Simulation summary

hexagonal ordered Ta0.5Nb0.5N (space group P-6m2, #187) ((0001) in-plane biaxial strain of -1.5%) was studied in GGA-PBE, where its mean atomic volume equals 10 Å^3/atom.
monoclinic CdZn2SSe2 (space group Cm, #8) was studied in PET-OMat-S (machine-learned potential), where its mean atomic volume equals 24 Å^3/atom.
Within PBE+U, trigonal Cu2FeOF5 (space group P3_1, #144) is found to have a mean atomic volume of 12 Å^3/atom.
Within LDA, tetragonal SnMgO2 (space group P4mm, #99) is found to have a mean atomic volume of 17 Å^3/atom.
SnSi7 (space group Pm) (+1.5% biaxial strain in the (100) plane) was studied in GFN1-xTB (tight binding), where its mean atomic volume equals 23 Å^3/atom.
tetragonal CaSrHf2O6 (space group P4/mmm, #123) was studied in SevenNet-0 (machine-learned potential), where its mean atomic volume equals 14 Å^3/atom.
MnS (space group P63/mmc) (at 10 GPa) was studied in GGA-PBEsol (remark: doubtful), where its mean atomic volume equals 12 Å^3/atom. As measured, MnS (F-43m) at ambient pressure has a volume of 21.95 Å³/atom (diffraction).
Within GGA-PBEsol, orthorhombic Al6P2AsSb3 (space group Pmm2, #25) is found to have a mean atomic volume of 25 Å^3/atom.
Within Stillinger-Weber (force field), monoclinic ordered ZnSe0.5Te0.5 (space group P2, #3) ((100) in-plane biaxial strain of -1.2%) (remark: doubtful: it relaxed to a cell whose proportions differ from the given one's by over 8%) is found to have a mean atomic volume of 24 Å^3/atom.
Within PET-OMat-S+D3(BJ) (machine-learned potential), hexagonal cadmium sulphide (space group P6_3mc, #186) (external pressure of 1 GPa) is found to have a mean atomic volume of 25 Å^3/atom. Experiment gives CdS (F-43m) at ambient pressure a volume of 24.81 Å³/atom (diffraction).
Within GGA-PBE, orthorhombic ordered Zr0.25Ti0.75O2 (space group Cmmm, #65) is found to have a mean atomic volume of 11 Å^3/atom.
Within PBE+D3(BJ), rhombohedral BiSb3Te6 (space group R3m, #160) is found to have a mean atomic volume of 32 Å^3/atom.
orthorhombic InGaPSb (space group Pmm2, #25) ((100) in-plane biaxial strain of +1.2%) was studied in r²SCAN, where its mean atomic volume equals 28 Å^3/atom.
tetragonal IrNiCu2 (space group P4mm, #99) was studied in SevenNet-l3i5 (machine-learned potential), where its mean atomic volume equals 13 Å^3/atom.
rhombohedral LaSbFe2O6 (space group R32, #155) was studied in PET-OMat-S (machine-learned potential), where its mean atomic volume equals 12 Å^3/atom.
Within PW91, cubic NiPt (space group Pm-3m, #221) is found to have a mean atomic volume of 13 Å^3/atom.